Simulation summary

When tetragonal Al5NiCoRu3 in P4mm (external pressure of 8 GPa) is calculated with HSE06, the electronic density of states near the Fermi level (within about 0.2 eV) is 0.306 states/eV per atom.
We ran rev-vdW-DF2 on monoclinic C10H10Br2N2Pd in C2/m and found that its calculated band gap is 1.89 eV.
We ran vdW-DF3-opt1 on Zn2CdHg2Se2Te3 in P1 (P1 order with 59% unlike pairs) (remark: doubtful: the gap is so narrow that the bands may be crossed or inverted) and found that its calculated band gap is 0.02 eV.
We ran HSE06 on LaAg2GeSb in P4/nmm (remark: doubtful: it includes the strain energy of another functional's geometry) and found that its formation energy is -0.54 eV per atom.
When tetragonal Pd6MnTa in P4/mmm (external pressure of 5 GPa) is calculated with r2SCAN, the electronic density of states near the Fermi level (within about 0.2 eV) is 0.282 states/eV per atom, the spin polarisation in the vicinity of the Fermi level is 19.44 %, the largest single-site spin moment (m_max) is 4.330 μB and the μ_orb of the most magnetic element is 0.010 μB.
When Ag2BiGaSe4 in P1 (P1 order) is calculated with r2SCAN, the ρ is 7.437 g cm⁻³, the mean nearest-neighbour distance is 2.691 Å, the a-axis lattice constant is 6.835 Å, the b-axis length is 8.010 Å and the lattice parameter c is 8.032 Å.
When rhombohedral Hf5C4O in R-3m (-3% strain applied along the [11-20] axis) is calculated with PBEsol, the volume is 12.0 A^3/atom.
We ran r2SCAN on monoclinic CdPb2S2Se in C2 and found that its hole conductivity effective mass (directional harmonic mean) is 0.293 mₑ and its total energy with respect to the Imm2-ordered phase is 2.158 meV atom⁻¹.
When orthorhombic Ni2Co3AgTa2 in Cmmm is calculated with PBEsol, the θ_D^el is 428.9 K.
We ran HSE06 on trigonal InCuRbF6 in P312 and found that its largest single-site spin moment (m_max) is 0.844 μB.
When tetragonal BiIn4S3 in I4/mmm is calculated with PBEsol, the volume is 24.0 A^3/atom.
When trigonal Al4In2P5Sb in P3m1 ((10-10)-plane biaxial strain: +1.5%) is calculated with HSE06, the lattice parameter c is 20.17 Å, the ρ is 3.546 g cm⁻³, the mean nearest-neighbour distance is 2.438 Å, the distance from phosphorus to the closest atom in its first coordination shell is 2.378 Å, the longest P bond length in the first coordination shell is 2.568 Å and the ε_⊥ (normal to the (10-10) plane) is -0.986 %.
We ran r2SCAN on tetragonal rubidium monouranate in I4/mmm and found that its ε(0) is 11.2.
We ran r2SCAN on cubic Al2Pd in Fm-3m ((110)-plane biaxial strain: -0.5%) and found that its electronic density of states near the Fermi level (within about 0.2 eV) is 0.367 states/eV per atom, its mean carrier speed at the Fermi energy is 11.09 10⁵ m/s, its strain energy is 0.306 meV atom⁻¹ and its mean in-plane stress σ_∥ (positive = tensile) is -0.750 GPa.
We ran PBEsol on cubic Cu4AuU in F-43m (uniaxial strain ∥ [001]: +2.4%, transverse dimensions constant) (remark: not the ground state) and found that its mean nearest-neighbour distance is 2.605 Å, its distance from uranium to the closest atom in its first coordination shell is 2.918 Å and its longest U bond length in the first coordination shell is 3.060 Å.
We ran r2SCAN on rhombohedral Ag3KRb2Sb2 in R-3m ((10-10)-plane biaxial strain: -2%) and found that its hole conductivity effective mass (directional harmonic mean) is 0.594 mₑ, its strain energy is 2.347 meV atom⁻¹ and its mean in-plane stress σ_∥ (positive = tensile) is -0.562 GPa.
When monoclinic lead manganese tungstate in C2/m is calculated with r2SCAN, the average distance from the Mn site to its 6 nearest neighbors is 2.170 Å.
When triclinic GaInB2P4 in P1 is calculated with r2SCAN, the formation energy is -0.13 eV per atom.
When NbSiSe in P4/nmm is calculated with HSE06 (remark: doubtful: it includes the strain energy of another functional's geometry), the formation energy is -0.77 eV per atom.
When cubic OsMn2Si in F-43m is calculated with WC, the electronic density of states near the Fermi level (within about 0.2 eV) is 0.346 states/eV per atom, the mean carrier speed at the Fermi energy is 2.425 10⁵ m/s, the spin polarisation in the vicinity of the Fermi level is 70.51 % and the largest single-site spin moment (m_max) is 2.419 μB.
We ran PET-MAD-S 1.6 (machine-learned potential) on monoclinic HgCdBeTe3 in Cm and found that its volume is 30.5 A^3/atom.
When hexagonal HgCaGe in P63/mmc is calculated with PET-OMat-S (machine-learned potential), the formation energy is -0.43 eV per atom.
When triclinic B5P2AsSb2 in P1 (ordered, space group P1, 56% unlike pairs) is calculated with LAK (remark: doubtful: it includes the strain energy of another functional's geometry), the total energy with respect to the C2-ordered phase is 6.660 meV atom⁻¹.
When trigonal VMnNaF6 in P312 is calculated with HSE06, the calculated band gap is 3.50 eV.
We ran r2SCAN on tetragonal Mo7Ni in P4/mmm and found that its ρ is 9.991 g cm⁻³, its mean nearest-neighbour distance is 2.699 Å, its a-axis lattice constant is 4.425 Å, its lattice parameter c is 6.198 Å and its average distance from the Ni site to its 8 nearest neighbors is 2.707 Å.
We ran HSE06 on rhombohedral TmKSe2 in R-3m and found that its net magnetic moment μ is 0.50 μB per atom. Measurements on it find a saturation moment per atom of 1.55 μB (in a saturating field, along c, 2 K, isothermal magnetization).
When tetragonal CuTiMn in P4/nmm is calculated with PET-OMat-S (machine-learned potential), the lowest zone-center optical phonon frequency (negative if imaginary) is 120.3 cm^-1.
We ran WC on monoclinic FeNbTa2Zr2 in C2/m and found that its calculated band gap is 0.00 eV.
We ran r2SCAN+rVV10 on orthorhombic WTe3 in Cmcm and found that its ρ is 9.140 g cm⁻³, its mean nearest-neighbour distance is 2.802 Å, its a-axis lattice constant is 3.564 Å, its b-axis length is 13.72 Å, its lattice parameter c is 8.421 Å and its average distance from the W site to its 8 nearest neighbors is 2.829 Å.
When hexagonal SnPt ((11-20)-plane biaxial strain: +2.25%) is calculated with LDA, the electronic density of states near the Fermi level (within about 0.2 eV) is 0.430 states/eV per atom and the mean carrier speed at the Fermi energy is 8.425 10⁵ m/s.
When rhombohedral AgCoY2O6 in R-3 (fixed Y2CoCuO6 cell) is calculated with PBEsol, the net magnetic moment μ is 0.20 μB per atom.
When orthorhombic Ni4PtCoMn6 in Amm2 is calculated with HSE06, the electronic density of states near the Fermi level (within about 0.4 eV) is 0.120 states/eV per atom, the spin polarisation in the vicinity of the Fermi level is 88.56 % and the largest single-site spin moment (m_max) is 3.987 μB.